We ran optB88-vdW on a Sb3Te2Se2(110) slab (space group No. 12) (t_film = 12.2 Å) and found that its workfunction is 4.30 eV.
We ran DFT-LDA on the (001) surface of Mn2Ge (space group I4/mmm) (12.3 Å film) and found that its workfunction is 4.55 eV.
We ran r²SCAN+rVV10 on InAuNiPd (space group No. 47) and found that its density of states N(E) averaged over approximately EF ± 0.4 eV is 0.404 states/eV per atom.
We ran PET-OMat-S (machine-learned potential) on Zn3Hg3S4Te2 (space group No. 8) and found that its Debye temperature (elastic) is 195.2 K.
We ran r2SCAN meta-GGA on Mg5ZnGa6 (space group Immm) and found that its density of states N(E) averaged over approximately EF ± 0.4 eV is 0.325 states/eV per atom.
We ran r2SCAN meta-GGA on Sn2Hg2Ag4Se3S5 (space group No. 1) and found that its enthalpy of mixing ΔH_mix from the Pmn21 end members Ag2HgSnSe4 and Ag2HgSnS4 is 0.675 meV atom⁻¹.
We ran BEEF-vdW on AlNiO4 (space group No. 47) and found that its mean atomic volume is 9.4 Å^3/atom.
We ran N12 on PdAu4Al (space group Amm2) and found that its density of states N(E) averaged over approximately EF ± 0.2 eV is 0.343 states/eV per atom.
When Sc4YGd3O12 (space group No. 6) is calculated with HSE06 hybrid DFT, the ΔHf is -3.67 eV atom⁻¹.
When the point defect O_i^{×} in In2Ag (space group No. 225) (supercell size: 24 atoms) is calculated with DFT (PBEsol), the density of states N(E) averaged over approximately EF ± 0.4 eV is 0.346 states/eV per atom.
We ran DFT (PBEsol) on the (001) surface of Y2NiN2 (space group I4/mmm) (11.9 Å film) and found that its workfunction is 2.54 eV.
When a CuPtZr4(110) slab (space group No. 123) (t_film = 9.3 Å) is calculated with HSE06 hybrid DFT, the workfunction is 3.70 eV.
When the point defect Cu_Mg in MnSc2MgO6 (space group No. 148) (1-in-4 replacement) is calculated with r2SCAN meta-GGA (remark: doubtful), the net magnetic moment of the simulation cell (spin only) is 11 Bohr magnetons and the highest spin magnetic moment among all atomic sites is 2.663 Bohr magnetons.
We ran DFT (PBEsol) on Mo2WNb3 (space group No. 65) and found that its ΔHf is -0.09 eV atom⁻¹.
We ran DFT (PBEsol) on Rh6YbP4 (space group No. 143) and found that its density of states N(E) averaged over approximately EF ± 0.4 eV is 1.644 states/eV per atom.
When ordered Cs2.5K0.5Bi (space group No. 187) is calculated with HSE06 hybrid DFT, the calculated widest DOS gap near the Fermi level EF is 0.234 eV and the calculated ε(lowest unoccupied) − ε(highest occupied) is 0.234 eV.
When the point defect Nb_Ta^{×} in Mo3Nb2Ta (space group No. 51) (24-atom host supercell, chemical potentials taken from the elemental phases) is calculated with r²SCAN-L (remark: doubtful: it includes the strain energy of another functional's geometry), the ΔEf is 0.03 eV.
We ran HSE06 hybrid DFT on double perovskite TaScBa2O6 and found that its mean atomic volume is 13.9 Å^3/atom.
We ran HSE12s on MnSc2C2 (space group No. 12) and found that its calculated Eg is 0.00 eV.
We ran SG4 on Bi2Ag5MgSe8 (space group No. 119) (well-separated dopants) (remark: doubtful: it includes the strain energy of another functional's geometry) and found that its binding energy Eb of the defect pair (negative for attraction) is -0.021 eV.
We ran MACE-MPA-0 (machine-learned potential) on Ni3Sn4 (space group P-1) and found that its mean atomic volume is 18.3 Å^3/atom. Measurements on Ni3Sn4 (C2/m) find a volume of 17.86 Å³/atom (diffraction).
When the point defect Te_Se (site 7 of 8) in TiZr2HfSe8 (space group No. 156) (1-in-32 replacement) is calculated with vdW-DF3-opt2, the ΔE_sub is 0.87 eV.
We ran evGW0@r²SCAN on the point defect N_O in LiNaSeO4 (space group No. 82) (N doping level: 25%) and found that its calculated widest DOS gap near the Fermi level EF is 4.771 eV and its calculated ε(lowest unoccupied) − ε(highest occupied) is 4.771 eV.
When Ag3YLa2Mg3 (space group No. 38) is calculated with HSE06 hybrid DFT, the calculated Eg is 0.00 eV.
We ran MS1 on a neutral H interstitial in Ge3C2 (space group Imm2) (30-atom cell) and found that its density of states N(E) averaged over approximately EF ± 0.4 eV is 0.077 states/eV per atom.
When an AlGa2InIrCa(001) slab (space group No. 51) (t_film = 14.2 Å) is calculated with DFT (PBEsol), the workfunction is 3.22 eV.
We ran AM05 on the point defect H_i^{×} in ordered PbSe0.75Te0.25 (space group No. 139) (40-atom host supercell, chemical potentials taken from the elemental phases) (remark: doubtful: it includes the strain energy of another functional's geometry) and found that its ΔEf is 0.72 eV.
We ran DD-RSH-CAM on the point defect Vac_N^{×} (3-fold site) in AlB4N5 (space group No. 82) (supercell size: 30 atoms) and found that its calculated ε(lowest unoccupied) − ε(highest occupied) is 2.381 eV, its net magnetic moment of the simulation cell (spin only) is 1 Bohr magnetons and its highest spin magnetic moment among all atomic sites is 0.236 Bohr magnetons.
We ran HSE03 on the (110) surface plane of cesium hexabromotungstate(IV) (space group No. 225) (t_film = 11.2 Å) and found that its ionisation energy is 4.75 eV.
We ran DFT (PBEsol) on HgCd2S2Se (space group No. 36) and found that its polycrystalline shear wave velocity is 1.629 km/s and its Debye temperature (elastic) is 184.6 K.
We ran DFT (PBEsol) on AlGaNP (space group No. 31) and found that its polycrystalline shear modulus in the Voigt-Reuss-Hill approximation is 56.57 GPa, its polycrystalline Young's modulus (Hill) is 145.7 GPa, its Poisson's ratio (Hill) is 0.288 and its Vickers hardness predicted by an empirical model is 8.542 GPa.
We ran DFT-LDA on a CuBO2(110) slab (space group No. 122) (t_film = 9.1 Å) and found that its calculated minimum direct energy gap is 1.330 eV.